First-principles data

According to DFT-PBEsol, Sn$_{2}$SeS (I4$_{1}$/amd) has an atomic volume of 25.0 Å^3/atom.
According to rVV10, PtHf$_{2}$S$_{4}$Se$_{2}$ (C2/m) (remark: without LO-TO splitting) has a top zone-centre optical mode of 317 cm^-1.
At the DFT (r2SCAN) level, pyrite-type nickel diphosphide shows a polycrystalline shear modulus in the Voigt-Reuss-Hill approximation of 117.0 GPa, a Hill Young's modulus E$_{H}$ of 280.8 GPa, an elastic modulus C$_{11}$ of 382.6 GPa, an elastic modulus C$_{12}$ of 42.45 GPa, an elastic modulus C$_{44}$ of 90.72 GPa and a VRH Poisson's ratio of 0.200.
At the PET-OMat-S (machine-learned potential) level, SrSiAsP (I2$_{1}$2$_{1}$2$_{1}$) shows an aggregate shear-wave velocity V$_{S}$ of 2.376 km s⁻¹ and an elastic-constant Debye temperature T$_{D}$ of 272.1 K.
According to r2SCAN+SOC, Zn$_{2}$In (I4/mmm) has a ΔE$_{f}$ of 0.12 eV atom⁻¹.
Experiment gives NaAlO2 (β, Pna21) a density of 2.693 g/cm³. According to DFT (r2SCAN), gamma-sodium metaaluminate has a density ρ of 2.739 g/cm3, a nearest-neighbor distance averaged over all atoms of 1.889 Å, a lattice parameter along the a axis of 5.308 Å, a unit-cell edge length c of 7.055 Å and a mean bond length between the Na site and its 4 nearest neighbours of 2.332 Å.
According to DFT-PBEsol, GaHfCo$_{2}$ (P4/mmm) (+3% (001) biaxial strain) has a D(E) averaged from about 0.2 eV below to about 0.2 eV above E$_{F}$ of 0.568 states/eV per atom, a ⟨v$_{F}$⟩ of 3.246 10⁵ m/s, a spin polarization P close to the Fermi level of 30.32 %, a highest spin magnetic moment among all atomic sites of 0.394 μB, an E(ε) − E(0) of 6.266 meV atom⁻¹ and a mean in-plane stress σ$_{∥}$ (positive = tensile) of 2.710 GPa.
According to DFT-PBEsol, MgZn$_{2}$Nb (P4/mmm) (keeping the NbZn$_{2}$Al lattice) has a phonon resistivity ρ$_{ph}$ perpendicular to c at T = 300 K of 11.88 μΩ·cm, a c-axis electron-phonon resistivity at 300 K of 12.81 μΩ·cm, an EPC constant λ of 0.172 and an electron MFP at 300 K of 13.99 nm.
According to hybrid DFT (HSE06), Pb2SrS3 (Immm) has a lowest zone-center optical phonon frequency (negative if imaginary) of 27.14 cm^-1.
According to DFT (r2SCAN), La$_{4}$Se$_{3}$SPo$_{2}$ (Cm) has an ε$_{s}$ of 16.5.
According to HSE12s, CuNi$_{2}$Co (P4/mmm) (keeping the CoPt$_{2}$Cu lattice) (remark: doubtful: the run may have ended in a false, metastable or unconverged electronic or spin state; without LO-TO splitting) has a top zone-centre optical mode of 214 cm^-1.
Experiment gives CsBr (Pm-3m) a highest zone-centre phonon of 76.39 cm⁻¹ (measured phonon dispersion). At the DFT (r2SCAN) level, CsCl-type CsBr (Pm-3m) (remark: without LO-TO splitting) shows a top zone-centre optical mode of 71 cm^-1.